Simulation summary

We ran DFT-PBEsol on hexagonal CaCdPb (P-62m, hexagonal) (under uniaxial strain of -1% in the [1-100] direction) and found that its volume per atom is 27 Å³ per atom.

When trigonal HfTaNbC3 (P3m1, trigonal) (under uniaxial strain of -3% in the [0001] direction) is calculated with MACE-MPA-0 (machine-learned potential), the volume per atom is 11 Å³ per atom.

We ran PET-MAD-S 1.6 (machine-learned potential) on hexagonal AgAl3 (P-6m2, hexagonal) and found that its volume per atom is 16 Å³ per atom.

We ran PET-OMat-S (machine-learned potential) on tetragonal LiMnAs (P4/nmm, tetragonal) and found that its volume per atom is 16 Å³ per atom. When it is measured, the volume is 18.72 Å³/atom (diffraction).

We ran PET-MAD-S 1.6 (machine-learned potential) on monoclinic ordered Sn0.4Ge0.6 (Cm, monoclinic) (+1.5% equibiaxial strain in (001)) and found that its volume per atom is 28 Å³ per atom.

When ideal beta-cristobalite GeO2 (Fd-3m) is calculated with DFT-PBE, the volume per atom is 21 Å³ per atom. When GeO2 (P42/mnm) is measured, the volume is 9.22 Å³/atom (diffraction).

When orthorhombic MoW2NbC4 (Pmm2, orthorhombic) is calculated with SCAN, the volume per atom is 11 Å³ per atom.

When TaMoIr3Co3 (Amm2) (-0.75% biaxial strain in the (010) plane) is calculated with MACE-MPA-0 (machine-learned potential), the volume per atom is 13 Å³ per atom.

When WZ aluminum arsenide is calculated with DFT-PBE, the volume per atom is 24 Å³ per atom. Measurements on AlAs (F-43m) find a volume of 22.67 Å³/atom (diffraction).

We ran DFT-PBE on rhombohedral silver bismuth selenide (AgBiSe2) (R-3m, rhombohedral) and found that its volume per atom is 33 Å³ per atom. In the lab, AgBiSe2 (P-3m1) shows a volume of 24.80 Å³/atom (diffraction).

We ran DFT (LDA) on h-BN (P63/mmc) (+3% uniaxial strain along [1-100]) and found that its volume per atom is 9 Å³ per atom. Experiment gives unstrained BN (P63/mmc) a volume of 9.04 Å³/atom (diffraction).

When rhombohedral Rb2B2VO6 (R-3m, rhombohedral) is calculated with PBE+U, the volume per atom is 13 Å³ per atom.

We ran DFT-PBE on tetragonal RhRuAl2 (P4/mmm, tetragonal) and found that its volume per atom is 13 Å³ per atom.

We ran DFT-PBE on tetragonal In2AlAs3 (I-4m2, tetragonal) and found that its volume per atom is 27 Å³ per atom.

We ran PET-OMat-S (machine-learned potential) on hexagonal ordered Cd0.5Zn0.5S (P-6m2, hexagonal) (initial space group Amm2) and found that its volume per atom is 23 Å³ per atom.

When Cd8Se3Te5 (Pm) (Pm order with 50% unlike pairs) is calculated with DFT (r2SCAN), the volume per atom is 33 Å³ per atom.